First-principles data

Formula  Symmetry  System  Method  Result  experiment
As2Ba4S  Fd-3m  at the lattice parameters of Ba4P2S  DFT-HSE06  computed smallest direct gap 1.528 eV  -
BaBiNaO6Ti  F-43m  -  rMS-RPBEl  formation energy -1.92 eV/atom  -
PtTa2  I4/mmm  -  DFT-PBEsol  volume 16.6 Å³/atom  -
C2H6IBi  Pbca  -  DD-PBE0+SOC  computed smallest direct gap 4.035 eV  -
CuLuO2  R-3m  -  DFT-PBEsol  volume 14.4 Å³/atom  -
VSiCSn  Pmm2  -  optB88-vdW  magnetic moment 0.70 μB/atom  -
SC16 AsGa  -  (001)-plane biaxial strain: +0.8%  r2SCAN+D3(BJ)-ATM  volume 21.0 Å³/atom  unstrained AsGa (F-43m): volume 22.59 Å³/atom (diffraction)
Co2SbZr  P63/mmc  -  DFT-r2SCAN  density of states within about 0.2 eV of the Fermi level 0.852 states/eV per atom; shear modulus (Hill average) 83.85 GPa; Young's modulus (Hill average) 217.1 GPa; elastic constant C11 308.9 GPa; elastic constant C12 140.2 GPa; elastic constant C13 111.4 GPa  -
MgO8Te2Zn  P2  -  GW (G0W0 from PBE)  computed smallest direct gap 3.200 eV  -
Ag6AsBiO8  R3  -  DFT-r2SCAN  volume 14.3 Å³/atom  -
O8PbZn7  P3m1  -  DFT-PBEsol  volume 12.7 Å³/atom  -
Al2Co3Mo3  R32  -  MACE-MPA-0 (machine-learned potential)  bulk modulus 210 GPa  -
Hf6CuAuAl4  I4/mmm  -  optB88-vdW  density of states within about 0.4 eV of the Fermi level 0.704 states/eV per atom  -
Ba2HfOS3  Immm  +1% biaxial strain in the (001) plane  SevenNet-0 (machine-learned potential)  energy relative to the unstrained cell 2.568 meV/atom; mean in-plane stress, positive in tension 1.637 GPa  -
1T-Te2Ti  P-3m1  +0.5% strain applied along the [11-20] axis  PBEsol+DMFT  computed band gap 0.00 eV  unstrained Te2Ti (P-3m1): band gap 0 eV (metallic, no gap)
anatase O2Ti  I41/amd  under +2.25% shear between [001] and [100]  optB88-vdW  hole mass (harmonic mean over directions) 1.474 m_e; energy relative to the unstrained cell 0.864 meV/atom; shear stress 1.061 GPa  unstrained O2Ti (anatase, I41/amd): hole mass 0.8 m_e (298 K)